DFT (PBEsol) run on Ta₃TiC₂Pb₂ (P3m1) finished: cell volume per atom = 15.8 Å^3/atom
DFT (PBEsol) run on ordered Ba₂HgAs₀.₅P₁.₅ (P1), P1 order with 38% unlike pairs (remark: doubtful: it relaxed to a cell whose proportions differ from the given one's by over 8%) finished: cell volume per atom = 29.8 Å^3/atom
MS-B86bl run on Fe₃N₂ (I4/mmm), spins alternating (100) planes finished: cell volume per atom = 9.4 Å^3/atom
DFT (r2SCAN) run on In₄NP₂As (Pm), -1% biaxial strain in the (100) plane finished: cell volume per atom = 23.1 Å^3/atom
DFT (PBEsol) run on Cr₅Co (Cmmm) (remark: doubtful) finished: cell volume per atom = 11.1 Å^3/atom
r2SCAN+D3(BJ) run on TaS₂ (tantalum disulfide) (R3̄m) finished: cell volume per atom = 19.5 Å^3/atom; vs observed: TaS2 (Fmm2): volume 35.06 Å³/atom (diffraction)
DFT (PBEsol) run on NbVO₄ (Pmc2₁) finished: cell volume per atom = 11.8 Å^3/atom
DFT (PBEsol) run on WAg (Pm3̄m) finished: cell volume per atom = 16.0 Å^3/atom
mBEEF run on Ta₂NbMo₃ (R3̄m) finished: cell volume per atom = 16.9 Å^3/atom
DFT (r2SCAN) run on BeO (beryllium oxide) (P4₂/mnm) finished: cell volume per atom = 7.1 Å^3/atom; vs observed: volume 6.97 Å³/atom (diffraction)
r2SCAN+D3(BJ) run on Sc₂GeBr₂ (R3̄m) finished: cell volume per atom = 24.5 Å^3/atom
DFT (PBEsol) run on TiCo₅Al₄ (P4/mmm), +3% uniaxial strain along [110] finished: cell volume per atom = 11.8 Å^3/atom
DFT (r2SCAN) run on ordered Ta₂In₀.₅Ga₀.₅ (C2/m) finished: cell volume per atom = 18.1 Å^3/atom
DFT (PBEsol) run on Hf₂CTe (P6₃/mmc) finished: cell volume per atom = 17.0 Å^3/atom
DFT (PBEsol) run on CsTlIn₂ICl₃ (P1), P1 order with 45% unlike pairs finished: cell volume per atom = 34.3 Å^3/atom
MACE-MPA-0 (machine-learned potential) run on Mn3Ir (I4/mmm) finished: cell volume per atom = 12.2 Å^3/atom
hybrid DFT (HSE06) run on Ag₄HF₃ (Pm3̄m) finished: cell volume per atom = 14.8 Å^3/atom
MACE-MPA-0 (machine-learned potential) run on Zn₅Cu (P4/mmm) finished: cell volume per atom = 14.2 Å^3/atom
DFT (r2SCAN) run on Y₂Ga₂Ti₂N (I4/mmm) finished: cell volume per atom = 22.2 Å^3/atom
DFT (r2SCAN) run on Ir₄CuNi₃ (Fmm2) finished: cell volume per atom = 12.7 Å^3/atom
DFT (PBEsol) run on ordered KBr₀.₈I₀.₂ (C2/m) finished: cell volume per atom = 36.6 Å^3/atom
hybrid DFT (HSE06) run on Rb₄CuAu₃O₈ (Cm), at 1.5 GPa finished: cell volume per atom = 20.3 Å^3/atom
DFT (PBEsol) run on GeSb₂Te₄ (GST124) (R3̄m), +4.5% biaxial strain in the (0001) plane finished: cell volume per atom = 29.4 Å^3/atom
DFT (PBEsol) run on PdNiGe₂ (P2₁/m) finished: cell volume per atom = 14.5 Å^3/atom
DFT (PBEsol) run on MgHf3C (Pm-3m) (remark: doubtful: two programs disagree under PBEsol) finished: cell volume per atom = 18.2 Å^3/atom
MACE-MPA-0 (machine-learned potential) run on alpha-iron(III) oxide, at 2.5 GPa finished: cell volume per atom = 10.7 Å^3/atom; vs observed: Fe2O3 (R-3c) at ambient pressure: volume 10.06 Å³/atom (diffraction)
DFT (r2SCAN) run on monoclinic CaGe₂O₅, +2.4% biaxial strain in the (100) plane finished: cell volume per atom = 11.9 Å^3/atom; vs observed: unstrained CaGe2O5 (P1): volume 11.28 Å³/atom (diffraction)
WC run on ZnSc₂CSn (P4/mmm) finished: cell volume per atom = 16.7 Å^3/atom
PET-OMat-S (machine-learned potential) run on Ta₄Mo (I4/m) finished: cell volume per atom = 17.7 Å^3/atom
SevenNet-l3i5 (machine-learned potential) run on PtMn (P4/mmm) (remark: doubtful: it relaxed to a cell whose proportions differ from the given one's by over 8%) finished: cell volume per atom = 15.2 Å^3/atom; vs observed: volume 13.79 Å³/atom (diffraction)
PET-OMAD-S+D3(BJ) (machine-learned potential) run on B2Cl3I3 (P-6) finished: cell volume per atom = 30.7 Å^3/atom
PET-OMat-S (machine-learned potential) run on BaCuSF (P4/nmm) finished: cell volume per atom = 19.5 Å^3/atom